Simulation summary

compound, space group, case, observed, theory, remark, result
ordered Cd0.25Zn0.75Se0.5Te0.5, P3m1, "mercury substituting for cadmium (Hg_Cd), 1 in 4", -, r2SCAN, -, computed largest eigenvalue gap in the neighborhood of the Fermi level 0.329 eV; computed HOMO-LUMO gap 0.329 eV
Zn7S4Te3, R3m, -, -, r²SCAN+rVV10, -, computed largest eigenvalue gap in the neighborhood of the Fermi level 0.634 eV; computed HOMO-LUMO gap 0.634 eV
stibnite (Sb2S3), -, "vanadium substituting for antimony (3-fold site), 1 in 16", undoped Sb2S3 (Pnma): band gap 1.7 eV (0 K), HSE06, -, computed largest eigenvalue gap in the neighborhood of the Fermi level 1.538 eV; computed HOMO-LUMO gap 1.538 eV; total spin moment per cell 2 μB; max. atomic spin moment ms 1.940 μB
ordered CdS0.5Se0.5, Cm, -, -, LDA, -, computed largest eigenvalue gap in the neighborhood of the Fermi level 0.510 eV; computed HOMO-LUMO gap 0.510 eV
K2NaInBr4, P2/m, -, -, HSE06, -, computed largest eigenvalue gap in the neighborhood of the Fermi level 3.689 eV; computed HOMO-LUMO gap 3.689 eV
4H-SiC, P63mc, "Ti substituting for Si (site 1 of 2), 25% Ti", "undoped SiC (4H, P63mc): band gap 3.26 eV (below 5 K)", LDA, -, computed largest eigenvalue gap in the neighborhood of the Fermi level 1.035 eV; computed HOMO-LUMO gap 1.035 eV
Ba3IrC3N3, P6_3/m, -, -, HSE06, -, computed largest eigenvalue gap in the neighborhood of the Fermi level 1.131 eV; computed HOMO-LUMO gap 1.131 eV
MgCd5HgTe7, P1, -, -, r2SCAN, -, computed largest eigenvalue gap in the neighborhood of the Fermi level 1.093 eV; computed HOMO-LUMO gap 1.093 eV
AgTlSnF6, P312, "neutral lithium interstitial defect (Li_i), 27-atom cell", -, r²SCANh, "doubtful: a hybrid seldom loses a moment, so this one has probably kept a false state from its start", computed largest eigenvalue gap in the neighborhood of the Fermi level 3.167 eV; computed HOMO-LUMO gap 0.000 eV; total spin moment per cell 0.000 μB; max. atomic spin moment ms 0.000 μB
In5AlP3As3, P1, "neutral P interstitial, 24-atom cell", -, DD-r²SCANH, "doubtful: a missing or small moment may come from starting with too little spin, or none", computed largest eigenvalue gap in the neighborhood of the Fermi level 0.293 eV; computed HOMO-LUMO gap 0.000 eV; total spin moment per cell 0.000 μB; max. atomic spin moment ms 0.000 μB
Mo3S2Se4, -, "arsenic substituting for sulfur (As_S) (site 2 of 2) in a sheet, 16.7% As", -, r²SCAN+rVV10, -, computed largest eigenvalue gap in the neighborhood of the Fermi level 1.342 eV; computed HOMO-LUMO gap 0.096 eV
GaPO2S2, P1, "neutral phosphorus-on-gallium antisite defect (P_Ga), 36-atom cell", -, HSE06, -, computed largest eigenvalue gap in the neighborhood of the Fermi level 4.173 eV; computed HOMO-LUMO gap 4.173 eV
Li2TlI3, P-4m2, "neutral thallium monovacancy (V_Tl), 48-atom cell", -, DD-r²SCANH, "doubtful: the k-mesh, or the interpolation on it, may be too coarse", computed largest eigenvalue gap in the neighborhood of the Fermi level 3.949 eV
KB3S5, P1, "Ga substituting for B (site 2 of 3), 1 in 12", -, M06-SX, -, computed largest eigenvalue gap in the neighborhood of the Fermi level 3.921 eV; computed HOMO-LUMO gap 3.921 eV
InGa5Te4S2, Cm, "iodine substituting for tellurium (I_Te) (site 3 of 4), 12.5% I", -, HSE06+D3(BJ), -, computed largest eigenvalue gap in the neighborhood of the Fermi level 0.923 eV; computed HOMO-LUMO gap 0.000 eV
FrLiMgTe2, I-4m2, "cesium substituting for francium (Cs_Fr), 1 in 5", -, HSE06, -, computed largest eigenvalue gap in the neighborhood of the Fermi level 3.125 eV; computed HOMO-LUMO gap 3.125 eV
scheelite-type BaWO4, -, "cerium substituting for tungsten (Ce_W), 1 in 4", -, DD-RSH-CAM, -, computed largest eigenvalue gap in the neighborhood of the Fermi level 3.554 eV; total spin moment per cell 2 μB; max. atomic spin moment ms 0.471 μB
ordered CdS0.25Se0.75, Pmm2, -, -, HSE06, -, computed largest eigenvalue gap in the neighborhood of the Fermi level 1.578 eV; computed HOMO-LUMO gap 1.578 eV
Ag2CuPS4, I-4, "arsenic substituting for phosphorus (As_P), 1 in 4", -, B3LYP, -, computed largest eigenvalue gap in the neighborhood of the Fermi level 2.225 eV; computed HOMO-LUMO gap 2.225 eV
ordered InP0.5As0.25Sb0.25, I-4, "silicon substituting for phosphorus (Si_P) (site 1 of 2), 1 in 10", -, r2SCAN, -, computed largest eigenvalue gap in the neighborhood of the Fermi level 0.347 eV; computed HOMO-LUMO gap 0.000 eV
Ag2SnSeTe2, Cm, -, -, HSE06, -, computed largest eigenvalue gap in the neighborhood of the Fermi level 0.470 eV; computed HOMO-LUMO gap 0.470 eV
RaMoF6, R-3m, "sulfur substituting for fluorine (S_F), 1 in 18", -, HSE06, doubtful: the cell isn't fully relaxed, computed largest eigenvalue gap in the neighborhood of the Fermi level 2.152 eV; computed HOMO-LUMO gap 2.152 eV; total spin moment per cell 5 μB; max. atomic spin moment ms 1.256 μB
ordered Ga0.5Al0.5P0.75As0.25, Pm, -, -, HSE06, -, computed largest eigenvalue gap in the neighborhood of the Fermi level 2.057 eV; computed HOMO-LUMO gap 2.057 eV
CuAlCl4, I-4, "Zn substituting for Cu, 12.5% Zn", "undoped CuAlCl4 (P-42c): optical gap 4.3 eV (powder, diffuse reflectance edge)", HSE06, -, computed largest eigenvalue gap in the neighborhood of the Fermi level 1.827 eV; computed HOMO-LUMO gap 1.530 eV; total spin moment per cell 1 μB; max. atomic spin moment ms 0.472 μB
Fr2PtH2, I4/mmm, -, -, HISS, -, computed largest eigenvalue gap in the neighborhood of the Fermi level 2.179 eV; computed HOMO-LUMO gap 2.179 eV
baddeleyite-type TiO2, P21/c, -, TiO2 (phase not stated): band gap 3.2 eV (bulk), HSE06, -, computed largest eigenvalue gap in the neighborhood of the Fermi level 3.929 eV; computed HOMO-LUMO gap 3.929 eV
LaTaO4, Cmc2_1, "antimony substituting for tantalum (Sb_Ta), 1 in 4", -, HSE06, -, computed largest eigenvalue gap in the neighborhood of the Fermi level 5.339 eV; computed HOMO-LUMO gap 5.339 eV
Mg3BN3, P63/mmc, -, -, DSH, -, computed largest eigenvalue gap in the neighborhood of the Fermi level 3.567 eV; computed HOMO-LUMO gap 3.567 eV
Ca5CoO6, C2/m, -, -, HSE06, -, computed largest eigenvalue gap in the neighborhood of the Fermi level 4.136 eV; computed HOMO-LUMO gap 4.136 eV; max. atomic spin moment ms 2.731 μB
thortveitite-type In2Ge2O7, C2/m, "carbon substituting for oxygen (C_O) (site 2 of 3), 7.14% C", undoped In2Ge2O7 (C2/m): band gap 4.43 eV, r2SCAN, -, computed largest eigenvalue gap in the neighborhood of the Fermi level 1.194 eV; computed HOMO-LUMO gap 1.194 eV
InGa2AlSb4, I-42m, -, -, HSE06, -, computed largest eigenvalue gap in the neighborhood of the Fermi level 0.878 eV; computed HOMO-LUMO gap 0.878 eV
BaCaCdSb2, Cmc2_1, -, -, DD-RSH-CAM, -, computed largest eigenvalue gap in the neighborhood of the Fermi level 0.758 eV; computed HOMO-LUMO gap 0.758 eV